Computed values

SnSc2Te4, two-dimensional structure by LDA → lowest optical phonon at the zone centre (negative if imaginary) 38.84 cm⁻¹
AgCuAl in C2/m, under biaxial strain of +3% in the (001) plane by PBE → calculated band gap 0.00 eV
CsCu2Br3 in Cmcm by PBEsol+D3(BJ) → calculated smallest direct gap 1.461 eV [experiment: optical gap 3.89 eV (powder, photoluminescence excitation peak at room temperature)]
ThAl4C4 in I4/m by PET-OMat-S (machine-learned potential) → bulk modulus 155 GPa
ScVGaAs in Pmn2_1, under 12 GPa pressure by PBEsol → lattice constant a 3.636 Å, lattice constant b 6.502 Å, lattice constant c 5.026 Å, density 6.724 g/cm³, mean distance to the nearest neighbour 2.492 Å, shortest distance from As to its first shell of neighbours 2.486 Å
ZrTiSe2Te2, two-dimensional structure, biaxial strain ε∥ = +1.5% by r²SCAN (remark: without LO-TO splitting) → highest zone-center phonon 269 cm-1
In3PAsSb in Imm2, biaxially strained by +1.5% in the (001) plane, cell otherwise fixed by AM05 → energy relative to the unstrained cell 4.377 meV/atom, mean in-plane stress, positive in tension 1.607 GPa
SnGeSe2 in R-3m, under biaxial strain of +1.2% in the (0001) plane by PBE → strain normal to the (0001) plane -1.083 %
SrCd2Sb2 in P-3m1 by SevenNet-0 (machine-learned potential) → formation energy -0.52 eV/atom
TiOHCl in Pmm2, +1.6% biaxial strain in the (001) plane, other dimensions held by MACE-MPA-0 (machine-learned potential) → energy relative to the unstrained cell 2.339 meV/atom, mean in-plane stress, positive in tension 1.736 GPa
Cd2SnMgO4 in P4mm, under 2.5 GPa pressure by PBE → change in volume -6.243 %
ZrI4 in C2/c, -2.25% biaxial strain in the (001) plane, other dimensions held by PBE0@PBE → calculated band gap 3.28 eV
TiPtS4 in P2/m, in the CrPtS4 lattice by LAK (remark: doubtful) → density of states within about 0.2 eV of the Fermi level 0.066 states/eV per atom
α-cristobalite silica by PBEsol → mean distance to the nearest neighbour 1.630 Å, shortest distance from Si to another atom 1.630 Å
Hg4SeTe3 in P-43m, -3.6% uniaxial strain parallel to [111] by PBE0 (remark: doubtful: the step to a band edge, which was taken from another method's bands, may not hold here) → calculated band gap 0.83 eV
SnO (tin monoxide) in Pmn2_1, under biaxial strain of -2.4% in the (010) plane by rVV10 → volume 19.0 Å³/atom [experiment: unstrained SnO (P4/nmm): volume 17.48 Å³/atom (diffraction)]
K2Sr3La2O7 in Immm, +1.2% uniaxial strain parallel to [100] by PBEsol → longest distance from O to its first shell of neighbours 2.858 Å, mean transverse strain -0.327 %
double perovskite ScPb2SbO6 by LDA → hole mass (harmonic mean over directions) 0.536 m_e
In3AlO6 in Cm by PBE → formation energy -1.80 eV/atom
LuBi2O4Cl in P4/mmm, biaxially strained by -1.5% in the (001) plane, cell otherwise fixed by PBE (remark: without LO-TO splitting) → highest zone-center phonon 551 cm-1
paraelectric hexagonal yttrium manganite, under biaxial strain of +2% in the (10-10) plane by PBE → magnetic moment 0.80 μB/atom [experiment: YMnO3 (hexagonal, P63cm): saturation moment per atom 0.04 μB (in a saturating field, average per Mn over oxygen-deficient strained film on Al2O3 with coexisting ferromagnetic and antiferromagnetic regions, SQUID magnetometry)]
perovskite cesium cadmium fluoride, shear strain of +1.2% between the [001] and [110] directions by PBE (remark: without LO-TO splitting) → highest zone-center phonon 336 cm-1
WTe2, sheet by PBEsol → lattice constant a 3.496 Å, mean distance to the nearest neighbour 2.713 Å, height between the outermost atoms 3.626 Å, shortest distance from Te to its first shell of neighbours 2.713 Å, longest distance from Te to its first shell of neighbours 2.713 Å
β-yttrium disilicate, biaxially strained by +1.6% in the (100) plane, cell otherwise fixed by PBE → electron effective mass 0.51 m_e
Si2GeO6 in C222 by PET-OMat-S (machine-learned potential) → volume 14.9 Å³/atom
MgAl2O4 (magnesium aluminate) in R3m, under biaxial strain of -1% in the (0001) plane by PBE → lowest optical phonon at the zone centre (negative if imaginary) 222.2 cm⁻¹, mean electronic relative permittivity 3.118, long-wavelength refractive index (mean over directions) 1.766, birefringence (extraordinary less ordinary index) 0.001 [experiment: unstrained MgAl2O4 (Fd-3m): electronic permittivity 3 (square of refractive index); unstrained MgAl2O4 (spinel, Fd-3m): refractive index 1.72 (visible light)]
δ-titanium hydride by PET-MAD-S 1.6 (machine-learned potential) → volume 7.2 Å³/atom [experiment: volume 7.42 Å³/atom (diffraction)]
CaGa2ZrO6 in R32 by PBE → calculated band gap 3.53 eV
Hf2Ti5N7 in Immm, under biaxial strain of -1.2% in the (001) plane by PBEsol → volume 9.8 Å³/atom
Cd3ZnS3Se in Imm2 by PET-OMat-S (machine-learned potential) → volume 25.4 Å³/atom
Au in Im-3m by EAM (force field) → shear modulus (Hill average) 16.31 GPa, Young's modulus (Hill average) 47.39 GPa, energy relative to the fcc structure 20.55 meV/atom, Poisson's ratio (Hill average) 0.453 [experiment: Au (Fm-3m): shear modulus 27 GPa (approximate value), Young's modulus 74.5 GPa (polycrystal, cast), Poisson's ratio 0.44 (293 K)]
WMoO6 in P4mm, at 4.5 GPa by PBE → lowest optical phonon at the zone centre (negative if imaginary) -259.7 cm⁻¹